First-principles data

Calculations on In3Ga2P3Sb2 (space group R3m) (ε_[1-100] = +1%, uniaxial) with PET-OMat-S+D3(BJ) (machine-learned potential) (remark: without LO-TO splitting) yield a highest optical phonon frequency at Γ of 346 cm⁻¹. Calculations on TaRe3S4Se4 (space group P3m1) with HSE06+D3(BJ) yield a magnetization M of 0.11 μB/atom. Calculations on the calcium oxide CaO (space group P6_3/mmc) ((0001)-plane biaxial strain: +1.5%, cell clamped out of plane) with DFT-PBEsol yield an ε(0) of 15.2. Experimentally, unstrained CaO (Fm-3m) has a static permittivity of 11.8 (283 K, dielectric measurement at 2 MHz). With DFT-PBEsol, we obtain for the Ba-Ga-Mg compound BaGa3Mg (space group I4mm) a formation energy per atom of -0.36 eV per atom.